DFT results

formula & space group & system & functional & remark & result & observed \\
\hline
cubic TiCoPtAl & F$\bar{4}$3m, no. 216 & - & BLYP & - & net magnetization 0.42 μB/atom & - \\
monoclinic InAl$_3$N$_3$As & Cm, no. 8 & - & DFT-PBEsol & - & theoretical band gap 0.00 eV & - \\
tetragonal MgK$_2$SnS$_4$ & P$\bar{4}$2m, no. 111 & keeping the MgAg$_2$SnS$_4$ lattice & OFR2 & - & theoretical min. direct gap 1.768 eV & - \\
tetragonal Rh$_2$CoPb & I4/mmm, no. 139 & +4.5% [001]/[100] shear strain & DFT-r2SCAN & - & net magnetization 0.62 μB/atom & - \\
Mg3Sc4Al & P4/mmm & - & DFT-HSE06 & - & bulk elastic modulus 58 GPa & - \\
tetragonal BeZnTe$_2$ & P$\bar{4}$m2, no. 115 & -0.75% biaxial strain parallel to (001) & PET-OMat-S+D3(BJ) (machine-learned potential) & - & E$_{strain}$ 0.651 meV atom⁻¹; mean in-plane stress σ$_∥$ (positive = tensile) -0.583 GPa & - \\
triclinic AgAuGa$_2$Te$_8$ & P$\bar{1}$, no. 2 & - & DFT-HSE06 & doubtful: it includes the strain energy of another functional's geometry & E$_f$ -0.07 eV/atom & - \\
monoclinic C$_6$H$_6$BFO$_2$ & P2$_1$/c, no. 14 & -1% biaxial strain parallel to (010) & rVV10 & - & orientationally averaged effective hole mass (harmonic average) 4.322 m0; E$_{strain}$ 0.275 meV atom⁻¹; mean in-plane stress σ$_∥$ (positive = tensile) -0.491 GPa & - \\
monoclinic Sc$_2$ZrTaN$_4$ & P2/m, no. 10 & - & PET-OMat-S (machine-learned potential) & - & E$_f$ -1.75 eV/atom & - \\
triclinic C$_6$H$_4$F$_8$N$_2$O$_6$ & P$\bar{1}$, no. 2 & +0.8% biaxial strain parallel to (100) & HSE06+D3 & - & theoretical min. direct gap 6.397 eV; E$_{strain}$ -0.262 meV atom⁻¹; mean in-plane stress σ$_∥$ (positive = tensile) 0.227 GPa & - \\
2H-SrNiO$_3$ & - & uniaxial strain ∥ [1$\bar{1}$00]: +3% & DFT-HSE06 & - & cell length a 5.495 Å; unit-cell edge length c 4.723 Å; volumetric mass density 5.329 g/cm^3; mean NN distance 2.013 Å; d$_{min}$(Sr–first shell) 2.674 Å; first-shell Sr bond distance (max.) 2.963 Å & unstrained SrNiO3 (P63/mmc): a = 5.355, c = 4.86 Å \\
hexagonal AgAlO$_2$ & P6$_3$/mmc, no. 194 & -1.2% biaxial strain parallel to (11$\bar{2}$0) & MS0 & - & median energy of optical transitions 5.134 eV; E$_{strain}$ 4.799 meV atom⁻¹; mean in-plane stress σ$_∥$ (positive = tensile) -5.484 GPa & - \\
tetragonal Ni$_4$Au$_5$ & I4/mmm, no. 139 & - & EAM (force field) & - & lowest optical-branch frequency at the BZ center (negative for an imaginary mode) 67.21 cm-1 & - \\
Ga4Al3As7 & R3 & at 2 GPa & SOGGA & - & orientationally averaged effective hole mass (harmonic average) 0.168 m0 & - \\
tetragonal Nb$_5$Te$_4$ & I4/m, no. 87 & uniaxial strain ∥ [001]: +2% & PET-OMat-S (machine-learned potential) & - & E$_{strain}$ 1.149 meV atom⁻¹; uniaxial normal stress (compression negative) 0.812 GPa & - \\
orthorhombic ordered Mg$_{0.5}$Zn$_{0.5}$In$_2$O$_4$ & Amm2, no. 38 & - & vdW-DF3-opt2 & - & theoretical min. direct gap 1.177 eV & - \\